Computed values

Q: What does DFT (PBEsol) give for the (110) surface of CaAg2In (Fm-3m, No. 225) (4.9 Å film)?
A: The calculated Eg is 0.0 eV.

Task: estimate the evGW@r2SCAN result for orthorhombic bismuth metasilicate (Cmc21, No. 36).
Answer: calculated Eg 4.3 eV

Q: What does HSEsol give for the (100) surface of CdZn4SeTe4 (Imm2, No. 44) (6.4 Å film)?
A: The calculated Eg is 2.5 eV.

Q: What does PBE0 give for YScAlInN4 (Cm)?
A: The calculated Eg is 3.1 eV.

Measurements on bulk SrCuSF (P4/nmm) find a band gap of 3.1 eV.
Q: What does hybrid DFT (HSE06) give for the (100) surface of SrCuSF (P4/nmm, No. 129) (17.5 Å film)?
A: The calculated Eg is 2.6 eV.

Q: What does N12-SX give for a (110) slab of lithium chloride (about 12 Å thick, with Cu for the outermost Li)?
A: The calculated Eg is 4.3 eV.

Q: What does mTASK give for IrCo3Ni2 (P3m1, No. 156)?
A: The calculated Eg is 0.0 eV.

Task: estimate the r2SCAN50 result for CaZn3Ta4N4O8 (P-42m, No. 111).
Answer: calculated Eg 4.3 eV

Experimentally, bulk BiNbO4 (phase not stated) has a band gap of 2.6 eV.
Task: estimate the hybrid DFT (HSE06) result for the (110) surface of BiNbO4 (Cmc21) (7.6 Å film) (remark: doubtful).
Answer: calculated Eg 3.8 eV

Q: What does hybrid DFT (HSE06) give for the (11-20) surface of TiPtGa (P63/mmc, No. 194) (8.7 Å film)?
A: The calculated Eg is 0.0 eV.

Task: estimate the DFT (PBEsol) result for Sc3Pd2AlGa3 (P-6, No. 174).
Answer: calculated Eg 0.0 eV

Task: estimate the optPBE-vdW result for the (10-11) surface of IrNi2Sb6 (P-31m, No. 162) (11.3 Å film).
Answer: calculated Eg 0.0 eV